When B2 HfPt is calculated with GGA-PBE, the magnetic moment is 0.00 μB per atom. When NaCuFe₂S₄ (space group Cm) is calculated with r2SCAN+rVV10, the lead of parallel spins over the best other order is -441 meV per magnetic atom. When La₂RuRhGe₂ (space group P4̄m2) is calculated with r²SCAN, the calculated band gap is 0.00 eV. We ran r²SCAN on MoIrSi (space group Pnma) (without spin polarization) and found that its density is 12.40 g/cm³, its cohesive energy is 6.35 eV/atom and its states at Fermi level is 0.642 per eV per atom. When Rb₂HgO₂ (space group I4/mmm) is calculated with r2SCAN+rVV10, the calculated least direct gap is 2.62 eV. We ran HSE on Li(NH3)Br (space group Pmn21) and found that its calculated least direct gap is 5.84 eV. When Np2SnO2 (space group I4/mmm) is calculated with GGA-PBE, the volume is 19.4 Å³ per atom. We ran GGA-PBE on Li₈Pd₉Pb₃ (space group C2/m) and found that its volume is 17.9 Å³ per atom. When Ta2CN (space group R-3m) is calculated with GGA-PBE, the volume is 11.1 Å³ per atom. We ran r²SCAN on KCd₄P₃ (space group R3̄m) and found that its volume is 24.5 Å³ per atom. When KCd4P3 (R-3m) is measured, the volume is 24.20 Å³/atom (200 K, diffraction). When B32 LiIn is calculated with GGA-PBE, the formation energy is -0.27 eV per atom. When L10 AgAu is calculated with r²SCAN, the volume is 17.4 Å³ per atom. We ran GGA-PBE on PtBi2 (space group I4/mmm) and found that its volume is 25.8 Å³ per atom. Experimentally, PtBi2 (Pa-3) has a volume of 25.09 Å³/atom (diffraction). We ran r²SCAN on TmAgPb (space group P-62m) and found that its density is 11.23 g/cm³, its energy above competing phases is 22 meV/atom and its states at Fermi level is 0.12 per eV per atom. We ran r2SCAN+rVV10 on NiTcO₃ (space group R3c) and found that its calculated least direct gap is 1.49 eV. When V(OH)2 (space group C2/m) is calculated with r2SCAN+rVV10, the magnetic moment is 0.00 μB per atom. We ran r2SCAN+U+rVV10 on Cs₂CuMnCl₆ (space group C2/m) (remark: the magnetic order is undecided) and found that its largest atomic moment is 4.45 μB, its magnetisation is 0.00 T and its lead of parallel spins over the best other order is -7 meV per magnetic atom. We ran G₀W₀@r2SCAN, before the exciton on potassium aluminium sulfate (space group P3̄m1) and found that its calculated band gap by G0W0, before the exciton is 9.74 eV. When MnInGaS₄ (space group P3m1) is calculated with r²SCAN, the formation energy is -0.81 eV per atom. We ran r2SCAN+U on Cr2O3 (space group P21/c) and found that its largest atomic moment is 2.39 μB, its magnetisation is 0.00 T and its lead of parallel spins over the best other order is -28 meV per magnetic atom. In the lab, Cr2O3 (R-3c) shows an ordered moment of 2.76 μB (for Cr, extrapolated to 0 K). When YSiTe (space group Pnma) is calculated with r²SCAN, the volume is 25.4 Å³ per atom. When tetragonal barium acetylide is calculated with derived from G₀W₀@HSE06, the widening of HSE06's gap by G0W0 is 1.40 eV. When MgSi(OH)₆ (space group P1) is calculated with r²SCAN, the magnetic moment is 0.00 μB per atom. We ran HSE on KLiO (space group Cmce) and found that its calculated least direct gap is 4.12 eV. We ran r²SCAN on lithium tetrahydridogallate (space group Cmcm) and found that its formation energy is -0.15 eV per atom. When NaMgCd₃P₃ (space group R3m) is calculated with r²SCAN, the magnetic moment is 0.00 μB per atom. When HPOF₂ (space group Pnma) is calculated with r2SCAN+rVV10, the volume is 12.1 Å³ per atom. We ran r2SCAN+rVV10 on PbSnS₂ (space group P2₁/m) and found that its volume is 25.3 Å³ per atom. We ran r²SCAN on Ta₅Ni₄As₄ (space group I4/m) and found that its magnetic moment is 0.00 μB per atom. When Sr2As2O3Se2 (space group C2) is calculated with r²SCAN, the volume is 21.0 Å³ per atom. We ran r²SCAN on Cs₂GdAlO₄ (space group I4̄) (remark: the magnetic order is undecided) and found that its magnetic moment is 0.88 μB per atom. When Na₉Sm₆NbO₁₆ (space group P2/m) is calculated with HSE, the density is 5.33 g/cm³ and the energy above competing phases is 30 meV/atom.